{"compound": "MgGa2HfO6", "space_group": "R3", "method": "HSE06", "lattice parameter a [Å]": 5.135, "c [Å]": 13.78, "calculated density [g/cc]": 6.939, "average distance from each atom to its closest neighbor [Å]": 1.948}
{"compound": "MgIn₂SeS₃", "space_group": "P1", "system": "+1.2% uniaxial strain along [100]", "method": "r2SCAN", "lattice parameter a [Å]": 5.759, "b lattice parameter [Å]": 5.713, "c [Å]": 6.884, "calculated density [g/cc]": 3.846, "average distance from each atom to its closest neighbor [Å]": 2.483, "min. S–1NN distance [Å]": 2.459}
{"compound": "Cd4ZnSeTe4", "space_group": "I-4m2", "system": "-2.25% biaxial strain in the (001) plane", "method": "HSE06", "lattice parameter a [Å]": 4.416, "c [Å]": 32.95, "calculated density [g/cc]": 5.708, "average distance from each atom to its closest neighbor [Å]": 2.728, "min. Cd–1NN distance [Å]": 2.677, "longest Cd bond length in the first coordination shell [Å]": 2.816}
{"compound": "Rb₂CrBr₄", "space_group": "I4/mmm", "method": "r2SCAN", "lattice parameter a [Å]": 5.332, "c [Å]": 16.72, "calculated density [g/cc]": 3.791, "average distance from each atom to its closest neighbor [Å]": 2.859}
{"compound": "GaAl3PAs3", "space_group": "Cm", "system": "-0.5% biaxial strain in the (010) plane", "method": "r2SCAN", "lattice parameter a [Å]": 13.12, "b lattice parameter [Å]": 3.990, "c [Å]": 6.853, "calculated density [g/cc]": 3.821, "average distance from each atom to its closest neighbor [Å]": 2.408, "min. P–1NN distance [Å]": 2.371}
{"compound": "B2 ScRh", "method": "PBEsol", "lattice parameter a [Å]": 3.187, "calculated density [g/cc]": 7.584, "average distance from each atom to its closest neighbor [Å]": 2.760, "expt.": "a = 3.206 Å (experimental lattice constant quoted from earlier work)"}
{"compound": "indium monobismuthide (InBi)", "space_group": "P4/nmm", "system": "+1.6% biaxial strain in the (001) plane", "method": "PBEsol", "lattice parameter a [Å]": 4.974, "c [Å]": 4.756, "calculated density [g/cc]": 9.139, "average distance from each atom to its closest neighbor [Å]": 3.141, "min. In–1NN distance [Å]": 3.141, "longest In bond length in the first coordination shell [Å]": 3.773, "expt.": "unstrained InBi (P4/nmm): a = 4.963, c = 4.846 Å (87 K)"}
{"compound": "LuCuSi", "space_group": "P6₃mc", "system": "+1% biaxial strain in the (0001) plane", "method": "r2SCAN", "lattice parameter a [Å]": 4.151, "c [Å]": 6.909, "calculated density [g/cc]": 8.586, "average distance from each atom to its closest neighbor [Å]": 2.560, "min. Si–1NN distance [Å]": 2.436, "longest Si bond length in the first coordination shell [Å]": 2.436}
{"compound": "Cu₂Ga₂SeTe₃", "space_group": "C2", "method": "HSE06", "lattice parameter a [Å]": 13.16, "b lattice parameter [Å]": 5.972, "c [Å]": 5.954, "calculated density [g/cc]": 5.768, "average distance from each atom to its closest neighbor [Å]": 2.508, "conventional unit-cell parameter β [°]": 116.3}
{"compound": "Sn₃SiGe₄", "space_group": "Cm", "system": "at 2 GPa", "method": "r2SCAN", "lattice parameter a [Å]": 14.00, "b lattice parameter [Å]": 4.173, "c [Å]": 7.265, "calculated density [g/cc]": 5.360, "average distance from each atom to its closest neighbor [Å]": 2.505, "min. Ge–1NN distance [Å]": 2.446}
{"compound": "LiAgAl₂Se₄", "space_group": "I4̄2m", "method": "r2SCAN", "lattice parameter a [Å]": 5.541, "c [Å]": 12.36, "calculated density [g/cc]": 4.243, "average distance from each atom to its closest neighbor [Å]": 2.455, "min. Al–1NN distance [Å]": 2.411, "longest Al bond length in the first coordination shell [Å]": 2.411}
{"compound": "PtAg₃", "space_group": "Pm3̄m", "method": "r2SCAN", "lattice parameter a [Å]": 4.051, "calculated density [g/cc]": 12.96, "average distance from each atom to its closest neighbor [Å]": 2.865, "mean Ag–neighbor distance (12 nearest neighbors) [Å]": 2.865}
{"compound": "NbNi₄Ga", "space_group": "C2/m", "system": "+2% biaxial strain in the (010) plane", "method": "r2SCAN", "lattice parameter a [Å]": 8.436, "b lattice parameter [Å]": 3.347, "c [Å]": 5.519, "calculated density [g/cc]": 8.955, "average distance from each atom to its closest neighbor [Å]": 2.520, "min. Ni–1NN distance [Å]": 2.503}
{"compound": "chalcostibite CuSbS2", "space_group": "Pnma", "system": "at 4 GPa", "method": "r2SCAN", "lattice parameter a [Å]": 5.960, "b lattice parameter [Å]": 3.726, "c [Å]": 14.15, "calculated density [g/cc]": 5.271, "average distance from each atom to its closest neighbor [Å]": 2.300, "min. Cu–1NN distance [Å]": 2.241, "expt.": "CuSbS2 (orthorhombic chalcostibite, Pnma): a = 6.021, b = 3.802, c = 14.501 Å (powder XRD, on the paper's own axes); CuSbS2 (orthorhombic, Pnma) at ambient pressure: density = 4.98 g/cm³"}
{"compound": "CsGaSe₂", "space_group": "C2/c", "system": "at 0.5 GPa", "method": "r2SCAN", "lattice parameter a [Å]": 7.632, "b lattice parameter [Å]": 12.54, "c [Å]": 6.172, "calculated density [g/cc]": 4.434, "average distance from each atom to its closest neighbor [Å]": 2.750, "min. Ga–1NN distance [Å]": 2.415, "expt.": "CsGaSe2 (C2/c): a = 7.651, b = 12.552, c = 6.17 Å (295 K, powder X-ray diffraction, on the paper's own axes)"}
{"compound": "Ga2Te5", "space_group": "I4/m", "method": "r2SCAN", "lattice parameter a [Å]": 8.139, "c [Å]": 6.917, "calculated density [g/cc]": 5.635, "average distance from each atom to its closest neighbor [Å]": 2.707, "min. Ga–1NN distance [Å]": 2.652, "longest Ga bond length in the first coordination shell [Å]": 2.652, "expt.": "a = 7.913, c = 6.848 Å (tetragonal), density = 5.85 g/cm³ (tetragonal, single crystal, directly measured density)"}